Computed values

formula & symmetry & functional & remark & formation energy from the elements [eV per atom] & expt. \\
\hline
intermetallic Ca$_2$PdZn$_2$ & Immm & DFT-HSE06 & - & -0.48 & - \\
hafnium monosilicide (HfSi) & P6$_3$/mmc & DFT-r2SCAN & - & -0.21 & HfSi (Pnma): formation enthalpy = -142.26 kJ/mol \\
intermetallic MgTaRh$_2$ & P4/mmm & DFT-PBEsol & - & -0.53 & - \\
Sc2Au2C & R-3m & DFT-HSE06 & doubtful: it includes the strain energy of another functional's geometry & -0.57 & - \\
iron platinum (FePt) & Pmma & r²SCAN+rVV10 & - & -0.28 & FePt (P4/mmm): formation enthalpy = -45.9 kJ/mol (give or take 0.02) \\
Al$_4$CdAs$_4$Te & R3m & DFT-r2SCAN & - & -0.55 & - \\
ordered SnS$_{1.5}$Se$_{0.5}$ & P3m1 & DFT (LDA) & doubtful: it includes the strain energy of another functional's geometry & -0.31 & - \\
CdZn5STe4Se & Cm & DFT-HSE06 & - & -0.67 & - \\
lead cadmium tin sulfide Pb$_2$CdSnS$_4$ & R3m & DFT-r2SCAN & - & -0.62 & - \\
intermetallic Mn$_3$Ir & Pm$\bar{3}$m & DFT-PBEsol & - & -0.09 & - \\
intermetallic PtPd$_5$ & P$\bar{6}$m2 & PET-OMat-S (machine-learned potential) & - & 0.02 & - \\
intermetallic TaRu$_4$Al$_3$ & P4/mmm & DFT (LDA) & doubtful: it includes the strain energy of another functional's geometry & -0.67 & - \\
W2Mo4C5Si & P3m1 & PET-OMat-S (machine-learned potential) & - & -0.17 & - \\
francium ruthenium fluoride FrRuF$_6$ & R$\bar{3}$ & DFT-r2SCAN & doubtful: two programs disagree under PBEsol & -2.39 & - \\
Ba2Ge3Si & P-6m2 & DFT-r2SCAN & - & -0.48 & - \\
Y$_4$SbP$_2$Se & P2/m & DFT-HSE06 & - & -1.82 & - \\